Relaxed structures from a DFT study of interstitial Ag in As2Te3 (C2/m)

They can include metastable forms and reference structures, such as a clean host or a free molecule. Learned potentials proposed many of the starting structures, and made any amorphous part.

A periodic cell (1 Ag, 40 As and 60 Te atoms, charge +2, atomic moments summing to 0.7 μB), relaxed in r2SCAN+rVV10:
101
Lattice="-14.6132 0 -0.0479 -6.4507 10.0542 -9.9761 -6.4507 -10.0542 -9.9761" pbc="T T T"
Te -14.808 -0.019 -19.603
As -17.355 -0.028 -18.562
Te -12.672 -2.011 -17.137
Te -19.966 0.004 -17.119
Te -12.645 2.007 -17.091
Te -23.741 -0.058 -16.664
Te -16.443 -2.028 -16.647
Te -16.436 1.973 -16.608
As -11.601 -4.016 -15.633
As -18.887 -2.013 -15.63
As -11.567 -0.027 -15.604
As -18.882 2.013 -15.605
As -11.61 4.008 -15.566
As -15.05 -4.051 -14.355
As -22.396 -2.089 -14.405
As -15.079 -0.032 -14.375
As -22.443 1.8 -14.422
As -15.086 3.985 -14.398
Te -17.494 -4.034 -13.354
Te -17.525 -0.028 -13.367
Te -17.54 4.024 -13.395
Te -10.195 -6.034 -13.328
Te -10.227 -2.059 -13.33
Te -10.26 1.926 -13.315
Te -10.313 5.988 -13.336
Te -21.358 3.837 -12.958
Te -21.289 -4.035 -12.883
Te -21.309 -0.109 -12.903
Te -14.035 1.977 -12.856
Te -14.023 5.994 -12.869
Te -13.977 -6.043 -12.847
Te -13.998 -2.027 -12.838
As -16.642 1.999 -11.464
As -16.622 6.002 -11.451
As -16.59 -6.047 -11.4
As -9.305 -4.08 -11.398
As -16.579 -2.015 -11.437
As -9.308 -0.038 -11.399
As -9.339 3.955 -11.391
As -9.249 8.034 -11.415
As -9.324 -8.061 -11.346
Te -19.216 2.037 -10.45
Te -19.138 -6.06 -10.363
Te -19.157 -2.051 -10.391
Te -19.186 6.038 -10.415
Te -11.853 -8.039 -10.318
Te -11.812 -4.023 -10.298
Te -11.815 -0.031 -10.289
Te -11.866 3.993 -10.316
Te -11.856 8.043 -10.34
Te -15.629 -8.072 -9.687
Te -15.646 -4.008 -9.672
Te -8.248 -2.031 -9.691
Te -15.688 0.027 -9.694
Te -8.344 2.004 -9.682
Te -15.681 4.01 -9.71
Te -8.341 6.009 -9.694
Te -15.653 8.007 -9.702
Te -8.339 -6.049 -9.636
As -18.204 -8.169 -8.719
As -18.205 -3.972 -8.668
As -18.264 0.084 -8.706
As -18.227 4.016 -8.663
As -18.201 7.974 -8.658
As -10.869 -6.046 -8.588
As -10.698 -2.009 -8.601
As -10.879 2.034 -8.586
As -10.895 6.059 -8.63
Te -13.347 -1.967 -7.265
Te -6.242 0.02 -7.157
Te -6.232 4.03 -7.165
Te -13.5 6.03 -7.155
Te -13.487 -6.015 -7.135
Te -6.203 -4.039 -7.106
Te -13.459 2.031 -7.127
Te -17.408 -1.923 -6.811
Te -17.339 2.015 -6.755
Te -9.888 -4.056 -6.655
Te -9.948 4.03 -6.651
Te -17.327 6 -6.74
Te -17.284 -6.127 -6.616
Te -9.891 0.021 -6.65
As -12.34 -4.015 -5.676
As -5.157 2.029 -5.668
As -5.17 -1.994 -5.628
As -12.326 0.036 -5.648
As -12.384 4.051 -5.635
Ag -15.117 -2.416 -5.276
As -16.236 -4.606 -4.642
As -8.62 -2.043 -4.428
As -8.602 2.01 -4.407
As -15.89 4.022 -4.377
As -15.781 0.14 -4.197
Te -11.061 -1.999 -3.407
Te -3.691 0.026 -3.351
Te -11.043 2.021 -3.399
Te -7.543 -0.026 -2.899
Te -14.805 2.177 -2.755
Te -14.737 -1.799 -2.644
As -10.11 -0.043 -1.491
Te -12.7 0.016 -0.423

A periodic cell (1 Ag, 20 As and 30 Te atoms, charge +1), relaxed in r2SCAN+rVV10:
51
Lattice="-0.8559 0 9.9521 7.3066 -10.0542 0.0239 7.3066 10.0542 0.0239" pbc="T T T"
Te 5.461 -6.062 0.381
Te 5.408 -2.011 0.365
Te 12.714 -0.059 0.397
Te 5.288 1.943 0.415
Te 5.285 6.042 0.411
As 2.886 -2.037 1.409
As 10.187 -0.041 1.434
As 2.761 1.971 1.445
As 10.067 -4.044 1.474
As 10.305 3.989 1.471
Te 7.397 -8.09 2.747
Te 7.453 0.007 2.707
Te 7.459 7.976 2.707
Te 7.397 -4.039 2.752
Te 7.458 3.994 2.89
Te 3.679 -4.045 3.388
Te 10.879 -2.054 3.436
Te 3.574 -0.018 3.41
Te 10.98 1.974 3.412
Te 3.563 3.993 3.381
As 8.4 -6.067 4.235
As 8.388 -2.009 4.221
As 1.083 -0.064 4.197
As 8.511 1.94 4.256
As 8.519 6.042 4.257
As 5.209 1.93 5.716
As 5.216 6.062 5.719
As 5.363 -6.061 5.777
As 5.349 -2.014 5.782
As 12.659 -0.057 5.813
Te 10.059 -4.04 6.608
Te 2.859 -2.06 6.571
Te 10.167 -0.008 6.597
Te 2.747 1.973 6.586
Te 10.196 3.991 6.612
Te 6.331 3.993 7.013
Te 6.358 -8.091 7.26
Te 6.362 -4.034 7.253
Te 6.285 0.011 7.275
Te 6.291 7.975 7.286
As 3.68 -4.05 8.535
As 3.427 3.991 8.528
As 10.857 -2.025 8.589
As 3.554 -0.043 8.565
As 10.989 1.978 8.567
Te 8.282 -6.058 9.63
Te 8.333 -2.014 9.629
Te 1.032 -0.063 9.611
Te 8.46 1.95 9.591
Te 8.458 6.033 9.589
Ag 6.419 3.99 9.897

A periodic cell (1 Ag, 40 As and 60 Te atoms, charge +1), relaxed in r2SCAN+rVV10:
101
Lattice="-14.6132 0 -0.0479 -6.4507 10.0542 -9.9761 -6.4507 -10.0542 -9.9761" pbc="T T T"
Te -14.764 -0.027 -19.643
As -17.293 -0.033 -18.548
Te -12.65 -2.032 -17.063
Te -19.928 -0.004 -17.124
Te -12.673 2.001 -17.049
Te -16.408 -2.023 -16.603
Te -23.754 0.005 -16.645
Te -16.394 2.011 -16.627
As -11.551 -4.024 -15.554
As -18.876 -2.014 -15.62
As -18.824 1.974 -15.583
As -11.573 -0.014 -15.548
As -11.572 4.025 -15.54
As -15.146 -3.984 -14.41
As -22.387 -1.998 -14.44
As -15.084 0.004 -14.368
As -22.408 2.013 -14.437
As -15.072 4.018 -14.359
Te -17.575 -4.02 -13.363
Te -17.553 0.015 -13.388
Te -10.237 2.009 -13.355
Te -17.532 4.021 -13.374
Te -10.235 6.03 -13.356
Te -10.197 -6.034 -13.323
Te -10.206 -2.015 -13.343
Te -14.011 -6.035 -12.952
Te -21.289 -4.011 -12.936
Te -14.039 -2.009 -12.865
Te -21.311 0.022 -12.928
Te -21.321 4.018 -12.924
Te -14.011 2.007 -12.844
Te -14.011 6.03 -12.843
As -16.746 -6.039 -11.466
As -9.24 -8.058 -11.434
As -9.237 -4.016 -11.435
As -16.671 -1.976 -11.441
As -9.297 0.011 -11.405
As -16.635 2.024 -11.413
As -9.305 4.019 -11.416
As -16.635 6.017 -11.413
As -9.297 8.027 -11.404
Te -11.782 -8.114 -10.348
Te -19.215 -6.036 -10.349
Te -11.78 -3.957 -10.344
Te -19.2 -1.984 -10.344
Te -11.834 0.003 -10.323
Te -19.172 2.024 -10.34
Te -11.844 4.02 -10.329
Te -19.171 6.016 -10.339
Te -11.833 8.037 -10.321
Ag -13.757 -6.032 -10.017
Te -15.733 -8.107 -9.672
Te -8.298 -6.031 -9.665
Te -15.732 -3.952 -9.67
Te -8.314 -1.982 -9.668
Te -15.678 0.005 -9.693
Te -8.336 2.027 -9.673
Te -15.664 4.024 -9.686
Te -8.336 6.018 -9.673
Te -15.676 8.041 -9.694
As -18.275 -8.05 -8.578
As -18.273 -4.007 -8.58
As -10.842 -1.972 -8.574
As -18.213 0.014 -8.609
As -10.875 2.025 -8.603
As -18.202 4.023 -8.598
As -10.874 6.021 -8.601
As -18.212 8.034 -8.607
As -10.77 -6.028 -8.55
Te -13.498 2.011 -7.169
Te -13.497 6.035 -7.168
Te -13.505 -6.032 -7.069
Te -6.223 -4.006 -7.07
Te -13.479 -2.006 -7.148
Te -6.202 0.025 -7.086
Te -6.185 4.024 -7.091
Te -17.315 -6.031 -6.688
Te -9.943 -4.02 -6.653
Te -17.308 -2.015 -6.67
Te -17.272 2.011 -6.658
Te -17.27 6.032 -6.66
Te -9.959 0.012 -6.626
Te -9.977 4.021 -6.639
As -12.436 4.024 -5.651
As -12.373 -3.98 -5.608
As -5.126 -1.99 -5.571
As -12.429 0.006 -5.648
As -5.103 2.02 -5.579
As -15.954 -4.031 -4.459
As -15.933 -0.021 -4.464
As -15.939 4.018 -4.469
As -8.631 -2.019 -4.39
As -8.694 1.967 -4.433
Te -11.101 -2.027 -3.413
Te -3.752 0.002 -3.366
Te -11.123 2.005 -3.385
Te -14.837 1.994 -2.963
Te -14.857 -2.037 -2.948
Te -7.586 -0.005 -2.89
As -10.22 -0.041 -1.464
Te -12.748 -0.03 -0.367

A periodic cell (1 Ag, 40 As and 60 Te atoms, charge +1), relaxed in r2SCAN+rVV10:
101
Lattice="-14.6132 0 -0.0479 -6.4507 10.0542 -9.9761 -6.4507 -10.0542 -9.9761" pbc="T T T"
Te -14.81 -0.007 -19.635
As -17.342 0.013 -18.535
Te -12.635 -2.003 -17.079
Te -19.931 0.016 -17.08
Te -12.687 1.997 -17.13
Te -23.758 0.015 -16.663
Te -16.425 -2.021 -16.616
Te -16.382 1.978 -16.591
As -11.547 -4.009 -15.556
As -18.862 -2.006 -15.591
As -11.578 0.013 -15.578
As -11.697 4.041 -15.635
As -18.811 1.986 -15.545
As -15.069 -4.034 -14.354
As -22.428 -2.013 -14.432
As -15.068 -0.004 -14.357
As -22.417 2.018 -14.382
As -15.057 4.007 -14.353
Te -17.512 -4.02 -13.358
Te -17.508 4.023 -13.36
Te -10.247 -6.039 -13.342
Te -10.243 -2.003 -13.341
Te -17.513 -0.002 -13.343
Te -10.241 2.029 -13.316
Te -10.23 6.034 -13.312
Te -21.331 -4.031 -12.942
Te -21.336 -0.003 -12.913
Te -14.008 -6.043 -12.831
Te -14.012 -2.025 -12.829
Te -13.998 1.989 -12.829
Te -21.282 3.963 -12.783
Te -13.977 6.022 -12.848
As -9.327 -8.098 -11.417
As -16.621 -6.082 -11.448
As -9.281 -4.034 -11.426
As -16.624 -1.98 -11.449
As -9.316 0.026 -11.418
As -16.601 2.011 -11.392
As -9.345 4.011 -11.355
As -16.603 6.021 -11.4
As -9.348 8.027 -11.352
Te -19.175 -6.031 -10.389
Te -19.178 -2.008 -10.392
Te -19.171 2.037 -10.367
Te -11.843 -8.032 -10.289
Te -11.807 -4.021 -10.281
Te -11.835 -0.012 -10.29
Te -11.864 4.015 -10.293
Te -19.153 6.036 -10.35
Te -11.866 8.045 -10.288
Te -15.675 -8.045 -9.667
Te -8.303 -6.043 -9.718
Te -15.666 -4.024 -9.712
Te -8.298 -2.004 -9.721
Te -15.68 -0.003 -9.658
Te -8.357 2.016 -9.658
Te -15.655 4.019 -9.659
Te -15.656 8.047 -9.666
Te -8.356 6.036 -9.639
As -18.265 -4.006 -8.701
As -18.236 -8.043 -8.647
As -10.792 -6.018 -8.608
As -10.791 -2.002 -8.604
As -18.239 0.031 -8.646
As -10.889 2.026 -8.561
As -18.21 4.037 -8.611
As -18.208 8.056 -8.613
As -10.89 6.043 -8.55
Te -6.251 -4.014 -7.21
Te -6.248 0.042 -7.15
Te -13.387 -6.052 -7.118
Te -13.382 -1.987 -7.116
Te -13.479 2.013 -7.096
Te -6.187 4.04 -7.105
Te -13.491 6.043 -7.125
Ag -15.397 -4.013 -6.804
Te -17.407 -6.107 -6.687
Te -17.414 -1.936 -6.68
Te -17.309 1.997 -6.69
Te -17.285 6.034 -6.679
Te -9.841 -4.026 -6.644
Te -9.93 0.026 -6.609
Te -9.972 4.027 -6.641
As -5.256 -2.004 -5.662
As -12.243 -4.014 -5.589
As -12.358 0.045 -5.562
As -5.128 2.026 -5.602
As -12.408 4.042 -5.615
As -15.981 4.003 -4.458
As -8.609 -2.023 -4.382
As -15.975 -0.028 -4.411
As -8.616 1.988 -4.383
As -15.864 -4.023 -4.17
Te -11.06 -2.019 -3.387
Te -11.066 2.015 -3.369
Te -3.796 -0.011 -3.344
Te -7.545 -0.001 -2.859
Te -14.892 1.996 -2.942
Te -14.839 -1.957 -2.802
As -10.158 -0.018 -1.42
Te -12.721 -0.025 -0.391

A periodic cell (1 Ag, 20 As and 30 Te atoms, charge +3), relaxed in HSE06:
51
Lattice="-0.8559 0 9.9521 7.3066 -10.0542 0.0239 7.3066 10.0542 0.0239" pbc="T T T"
Te 5.434 -6.009 0.23
Te 12.691 -0.096 0.439
Te 5.308 2.13 0.42
Te 5.453 6.023 0.448
Te 5.684 -1.329 1.047
As 10.25 4.126 1.143
As 2.72 2.133 1.306
As 10.262 -4.103 1.503
As 10.221 -0.274 1.538
As 3.053 -1.785 1.741
Te 7.309 -7.99 2.554
Te 7.578 8.081 2.641
Te 7.484 -4.125 2.743
Te 7.601 4.173 2.929
Te 7.399 -0.326 2.953
Te 3.772 -3.86 3.377
Te 11.009 -2.087 3.417
Te 11.209 2.103 3.497
Te 3.553 3.964 3.482
Te 3.384 0.135 3.567
As 0.833 0.101 4.142
As 8.351 -6.148 4.195
As 8.55 -2.308 4.342
As 8.618 6.199 4.297
As 8.806 2.417 4.427
As 5.05 -6.294 5.452
As 5.088 -1.902 5.52
As 12.457 -0.024 5.735
As 5.479 2.091 5.846
As 5.459 5.987 5.852
Te 9.862 3.918 6.464
Te 10.244 -4.033 6.576
Te 2.662 -1.888 6.593
Te 10.038 -0.061 6.74
Te 2.956 2.04 6.663
Te 6.232 -3.927 6.763
Te 6.184 -8.052 7.063
Te 6.298 -0.031 7.132
Te 6.278 8.078 7.271
Te 6.433 4.05 7.435
As 3.301 -3.952 8.12
As 10.975 -2.115 8.516
As 3.549 0.298 8.597
As 10.898 1.777 8.698
As 3.717 4.107 8.667
Ag 5.772 -3.396 9.447
Te 8.434 -5.923 9.588
Te 1.059 0.136 9.592
Te 8.424 6.135 9.581
Te 8.48 -2.094 9.7
Te 8.441 1.996 9.707

A periodic cell (1 Ag, 20 As and 30 Te atoms, charge +2, net moment 1 μB), relaxed in HSE06:
51
Lattice="-0.8559 0 9.9521 7.3066 -10.0542 0.0239 7.3066 10.0542 0.0239" pbc="T T T"
Te 5.509 -2.037 0.338
Te 5.39 2.062 0.324
Te 5.371 6.148 0.312
Te 5.37 -6.042 0.392
Te 12.611 0.039 0.389
As 10.181 -3.859 1.333
As 10.066 0.093 1.295
As 2.862 1.896 1.292
As 10.162 3.99 1.395
As 3.119 -2.113 1.47
Te 7.336 0.012 2.639
Te 7.448 4.095 2.704
Te 7.457 -4.075 2.755
Te 7.68 8.078 2.779
Te 7.605 -8.027 2.868
Te 10.735 -1.883 3.303
Te 3.75 -4.094 3.371
Te 3.812 0.005 3.418
Te 10.8 1.994 3.384
Te 3.756 3.995 3.444
As 8.315 2.009 4.134
As 8.291 -1.975 4.175
As 8.593 6.007 4.224
As 8.544 -5.976 4.289
As 1.369 0.028 4.289
Ag 5.783 7.665 4.686
As 4.725 5.437 5.436
As 5.167 1.85 5.737
As 5.242 -2.014 5.771
As 5.418 -5.983 5.851
As 12.781 0.246 5.951
Te 10.249 0.109 6.565
Te 10.221 4.057 6.607
Te 9.853 -4.015 6.687
Te 2.794 -1.999 6.68
Te 2.734 1.978 6.693
Te 6.156 3.934 7.056
Te 6.277 -3.95 7.309
Te 6.246 -0.05 7.262
Te 6.309 8.259 7.351
Te 6.362 -7.846 7.49
As 10.995 -1.929 8.479
As 3.601 -4.066 8.579
As 3.623 -0.044 8.564
As 10.912 2.052 8.581
As 3.558 3.983 8.607
Te 8.366 2.116 9.521
Te 8.378 -1.996 9.556
Te 8.384 -6.067 9.698
Te 1.126 -0.059 9.677
Te 8.424 6.089 9.671

A periodic cell (1 Ag, 20 As and 30 Te atoms, charge +1), relaxed in HSE06:
51
Lattice="-0.8559 0 9.9521 7.3066 -10.0542 0.0239 7.3066 10.0542 0.0239" pbc="T T T"
Te 5.484 -6.056 0.267
Te 5.485 -1.99 0.27
Te 12.629 -0.03 0.392
Te 5.322 2.042 0.376
Te 5.305 6.03 0.373
As 10.051 -4.023 1.358
As 3.031 -2.015 1.353
As 10.132 0.03 1.416
As 2.824 1.976 1.393
As 10.337 4.025 1.374
Te 7.324 -4.025 2.514
Te 7.368 -8.114 2.662
Te 7.369 0.07 2.671
Te 7.635 4.067 2.754
Te 7.634 7.994 2.751
Te 3.865 -4.023 3.333
Ag 5.519 6.028 3.332
Te 10.706 -1.978 3.445
Te 3.619 0.047 3.396
Te 10.933 1.962 3.417
Te 3.392 3.982 3.423
As 8.196 -6.015 4.094
As 8.202 -2.034 4.089
As 1.151 0.014 4.186
As 8.467 1.992 4.212
As 8.75 6.03 4.253
As 5.255 -6.047 5.735
As 5.262 -1.994 5.742
As 12.587 -0.036 5.819
As 5.292 2.046 5.81
As 5.299 6.03 6
Te 10.103 -4.026 6.621
Te 2.81 -1.996 6.596
Te 10.125 -0.02 6.644
Te 2.825 2.029 6.619
Te 10.111 4.009 6.617
Te 6.265 -8.064 7.215
Te 6.279 -4.024 7.164
Te 6.271 0.015 7.229
Te 6.297 3.999 7.377
Te 6.29 8.068 7.366
As 3.619 -4.021 8.499
As 3.593 0.049 8.548
As 10.817 -1.998 8.593
As 10.897 1.962 8.568
As 3.513 4.001 8.57
Te 8.329 -6.053 9.62
Te 8.324 -1.996 9.619
Te 1.096 -0.04 9.606
Te 8.401 2.047 9.633
Te 8.463 6.031 9.659

A periodic cell (1 Ag, 20 As and 30 Te atoms, net moment 1 μB), relaxed in HSE06:
51
Lattice="-0.8559 0 9.9521 7.3066 -10.0542 0.0239 7.3066 10.0542 0.0239" pbc="T T T"
Te 5.46 -6.062 0.289
Te 5.46 -1.983 0.293
Te 12.638 -0.039 0.444
Te 5.331 2.049 0.427
Te 5.297 6.032 0.422
As 10.009 -4.023 1.304
As 2.993 -2.01 1.348
As 10.139 0.023 1.438
As 2.828 1.988 1.414
As 10.3 4.023 1.363
Te 7.221 -4.024 2.413
Te 7.29 -8.12 2.597
Te 7.295 0.071 2.604
Te 7.545 4.08 2.719
Te 7.543 7.98 2.717
Te 3.777 -4.023 3.331
Te 3.534 0.06 3.394
Te 10.845 1.946 3.416
Ag 5.41 6.023 3.386
Te 10.608 -1.976 3.487
Te 3.296 3.977 3.468
As 8.078 -5.997 4.016
As 8.084 -2.052 4.017
As 1.043 0.022 4.122
As 8.355 1.987 4.15
As 8.652 6.031 4.212
As 5.329 -6.045 5.772
As 5.335 -1.998 5.777
As 12.722 -0.051 5.891
As 5.424 2.058 5.875
As 5.441 6.03 6.065
Te 10.231 -4.025 6.606
Te 2.868 -1.979 6.6
Te 10.222 -0.034 6.633
Te 2.922 2.039 6.611
Te 10.169 3.991 6.621
Te 6.348 -8.037 7.248
Te 6.338 -4.024 7.191
Te 6.354 -0.008 7.259
Te 6.402 8.098 7.445
Te 6.404 3.97 7.451
As 3.643 -4.019 8.511
As 3.609 0.064 8.538
As 10.872 -1.997 8.6
As 10.914 1.946 8.556
As 3.569 4.005 8.581
Te 8.354 -6.041 9.563
Te 8.352 -2.013 9.564
Te 1.114 -0.008 9.584
Te 8.421 2.015 9.608
Te 8.465 6.032 9.63

A periodic cell (1 Ag, 20 As and 30 Te atoms, charge +3), relaxed in DD-RSH-CAM:
51
Lattice="-0.8559 0 9.9521 7.3066 -10.0542 0.0239 7.3066 10.0542 0.0239" pbc="T T T"
Te 5.396 -5.966 0.222
Te 12.73 -0.066 0.422
Te 5.335 2.108 0.414
Te 5.481 6.015 0.429
Te 5.666 -1.327 1.081
As 10.209 4.107 1.242
As 2.744 2.123 1.336
As 10.269 -4.082 1.503
As 10.214 -0.192 1.535
As 2.948 -1.768 1.673
Te 7.314 -7.964 2.529
Te 7.55 8.069 2.623
Te 7.526 -4.084 2.761
Te 7.462 -0.276 2.95
Te 7.61 4.125 2.901
Te 3.759 -3.875 3.354
Te 11.056 -2.067 3.421
Te 11.21 2.097 3.449
Te 3.568 3.939 3.495
Te 3.338 0.119 3.557
As 0.779 0.104 4.139
As 8.352 -6.136 4.213
As 8.624 6.159 4.31
As 8.618 -2.276 4.389
As 8.805 2.346 4.405
As 5.053 -6.22 5.469
As 5.063 -1.939 5.513
As 12.429 0.005 5.713
As 5.49 2.08 5.831
As 5.465 5.992 5.829
Te 9.834 3.935 6.463
Te 10.24 -4.049 6.569
Te 2.649 -1.922 6.601
Te 2.951 2.018 6.646
Te 10.008 -0.046 6.739
Te 6.255 -3.966 6.76
Te 6.173 -8.015 7.061
Te 6.283 -0.058 7.142
Te 6.295 8.099 7.234
Te 6.432 4.051 7.433
As 3.309 -4.045 8.211
As 11.026 -2.097 8.538
As 3.565 0.252 8.583
As 10.898 1.812 8.688
As 3.71 4.082 8.657
Ag 5.833 -3.334 9.438
Te 8.423 -5.92 9.593
Te 1.043 0.125 9.59
Te 8.379 6.115 9.61
Te 8.513 -2.086 9.704
Te 8.419 1.972 9.728

A periodic cell (1 Ag, 20 As and 30 Te atoms, charge +2, net moment 1 μB), relaxed in DD-RSH-CAM:
51
Lattice="-0.8559 0 9.9521 7.3066 -10.0542 0.0239 7.3066 10.0542 0.0239" pbc="T T T"
Te 5.53 -2.042 0.33
Te 5.393 2.061 0.338
Te 5.379 6.145 0.325
Te 5.385 -6.041 0.403
Te 12.613 0.039 0.407
As 10.162 -3.872 1.349
As 10.044 0.093 1.304
As 2.838 1.901 1.305
As 10.15 3.992 1.402
As 3.122 -2.101 1.468
Te 7.316 0.019 2.629
Te 7.44 -4.087 2.742
Te 7.443 4.102 2.697
Te 7.71 8.086 2.741
Te 7.595 -8.04 2.868
Te 10.712 -1.876 3.31
Te 3.769 -4.099 3.38
Te 3.836 0.015 3.422
Te 10.801 1.994 3.399
Te 3.769 3.99 3.425
As 8.3 2.011 4.143
As 8.26 -1.981 4.179
As 8.6 6.02 4.228
As 8.543 -5.983 4.291
As 1.377 0.022 4.298
Ag 5.801 7.674 4.672
As 4.728 5.447 5.448
As 5.174 1.863 5.727
As 5.426 -5.992 5.838
As 5.238 -2.009 5.751
As 12.803 0.228 5.961
Te 10.255 0.107 6.556
Te 10.215 4.049 6.592
Te 9.832 -4.019 6.688
Te 2.78 -2.001 6.671
Te 2.724 1.98 6.682
Te 6.162 3.952 7.087
Te 6.281 -3.95 7.305
Te 6.254 -0.045 7.258
Te 6.326 8.224 7.38
Te 6.379 -7.855 7.503
As 10.994 -1.928 8.488
As 3.613 -4.065 8.571
As 3.64 -0.035 8.56
As 10.924 2.053 8.584
As 3.569 3.989 8.605
Te 8.365 -1.992 9.545
Te 8.35 2.122 9.508
Te 8.365 -6.062 9.686
Te 1.118 -0.07 9.671
Te 8.411 6.092 9.666

A periodic cell (1 Ag, 20 As and 30 Te atoms, charge +1), relaxed in DD-RSH-CAM:
51
Lattice="-0.8559 0 9.9521 7.3066 -10.0542 0.0239 7.3066 10.0542 0.0239" pbc="T T T"
Te 5.494 -6.058 0.27
Te 5.494 -1.988 0.274
Te 12.639 -0.028 0.412
Te 5.335 2.038 0.394
Te 5.32 6.032 0.368
As 10.04 -4.026 1.362
As 3.022 -2.012 1.363
As 10.113 0.024 1.422
As 2.806 1.984 1.399
As 10.329 4.023 1.383
Te 7.301 -4.023 2.491
Te 7.354 -8.123 2.652
Te 7.358 0.079 2.66
Te 7.657 4.065 2.75
Te 7.655 7.995 2.746
Te 3.881 -4.022 3.338
Ag 5.524 6.027 3.336
Te 3.64 0.053 3.402
Te 10.953 1.955 3.423
Te 3.379 3.973 3.446
Te 10.69 -1.969 3.464
As 8.169 -6.016 4.091
As 8.175 -2.033 4.091
As 1.157 0.012 4.196
As 8.473 1.993 4.226
As 8.764 6.029 4.282
As 5.249 -6.04 5.709
As 5.256 -2 5.716
As 12.592 -0.032 5.813
As 5.298 2.043 5.799
As 5.312 6.03 6.021
Te 10.099 -4.025 6.615
Te 2.794 -1.994 6.586
Te 10.113 -0.016 6.627
Te 2.816 2.023 6.605
Te 10.094 4.007 6.608
Te 6.268 -8.054 7.218
Te 6.278 -4.024 7.165
Te 6.276 0.008 7.229
Te 6.305 3.985 7.406
Te 6.297 8.079 7.397
As 3.633 -4.02 8.494
As 3.611 0.054 8.537
As 10.83 -1.99 8.589
As 10.914 1.955 8.557
As 3.526 3.996 8.567
Te 8.314 -6.053 9.599
Te 8.311 -1.996 9.603
Te 1.092 -0.043 9.598
Te 8.396 2.051 9.625
Te 8.456 6.031 9.652

A periodic cell (1 Ag, 20 As and 30 Te atoms, net moment 1 μB), relaxed in DD-RSH-CAM:
51
Lattice="-0.8559 0 9.9521 7.3066 -10.0542 0.0239 7.3066 10.0542 0.0239" pbc="T T T"
Te 5.472 -6.072 0.287
Te 5.473 -1.973 0.293
Te 5.329 2.059 0.441
Te 5.303 6.033 0.442
Te 12.635 -0.049 0.457
As 9.983 -4.024 1.323
As 2.995 -2.003 1.367
As 10.115 0.003 1.448
As 2.806 2.006 1.424
As 10.301 4.016 1.383
Te 7.175 -4.024 2.361
Te 7.255 -8.138 2.571
Te 7.259 0.09 2.58
Te 7.568 4.086 2.714
Te 7.565 7.974 2.711
Te 3.79 -4.022 3.348
Te 3.54 0.07 3.407
Te 10.852 1.936 3.427
Ag 5.417 6.023 3.393
Te 10.563 -1.995 3.518
Te 3.251 3.995 3.5
As 8.002 -5.995 3.995
As 8.008 -2.053 3.997
As 1.029 0.019 4.132
As 8.344 1.991 4.161
As 8.665 6.031 4.238
As 5.327 -6.05 5.748
As 5.335 -1.993 5.754
As 12.758 -0.057 5.88
As 5.464 2.064 5.868
As 5.5 6.031 6.093
Te 10.269 -4.025 6.584
Te 2.856 -1.972 6.592
Te 10.247 -0.049 6.609
Te 2.95 2.055 6.588
Te 10.156 3.985 6.613
Te 6.364 -8.035 7.249
Te 6.337 -4.024 7.173
Te 6.372 -0.012 7.263
Te 6.433 3.956 7.501
Te 6.429 8.114 7.494
As 3.651 -4.018 8.508
As 3.625 0.075 8.524
As 10.927 1.935 8.541
As 10.885 -2.003 8.597
As 3.582 4.011 8.578
Te 8.349 -6.043 9.537
Te 8.347 -2.01 9.538
Te 1.115 -0.007 9.579
Te 8.421 2.014 9.604
Te 8.458 6.033 9.64

A periodic cell (20 As and 30 Te atoms), relaxed in HSE06:
50
Lattice="-0.8559 0 9.9521 7.3066 -10.0542 0.0239 7.3066 10.0542 0.0239" pbc="T T T"
Te 5.369 -6.061 0.296
Te 5.367 -1.993 0.324
Te 12.614 -0.026 0.358
Te 5.381 2.001 0.375
Te 5.354 6.008 0.398
As 10.135 -4.072 1.407
As 2.82 -1.942 1.355
As 2.885 2.028 1.386
As 10.005 -0.09 1.476
As 10.222 4.077 1.476
Te 7.43 -8.084 2.613
Te 7.389 -4.07 2.57
Te 7.518 8.046 2.731
Te 7.523 0.021 2.825
Te 7.617 4.044 2.948
Te 3.729 -3.967 3.337
Te 3.608 0.027 3.334
Te 10.825 -2.099 3.422
Te 11.107 1.986 3.407
Te 3.509 3.992 3.379
As 8.311 -6.052 4.097
As 8.329 -2.094 4.146
As 1.137 0.019 4.142
As 8.607 6.1 4.295
As 8.78 2.214 4.526
As 5.01 -6.107 5.584
As 12.462 -0.042 5.739
As 5.255 -2.017 5.79
As 5.393 1.989 5.835
As 5.349 6.016 5.82
Te 9.847 4 6.509
Te 10.177 -4.074 6.596
Te 2.788 -1.966 6.579
Te 10.018 -0.081 6.641
Te 2.904 2.022 6.569
Te 6.125 -8.038 7.077
Te 6.155 -4.13 7.115
Te 6.295 -0.034 7.322
Te 6.337 4.01 7.325
Te 6.256 8.062 7.255
As 3.551 0.049 8.519
As 3.575 4.021 8.549
As 10.891 -2.063 8.636
As 10.759 1.845 8.615
As 3.627 -3.958 8.676
Te 8.377 -6.053 9.562
Te 8.358 -2.056 9.636
Te 1.059 0.021 9.551
Te 8.304 1.974 9.729
Te 8.391 6.019 9.695
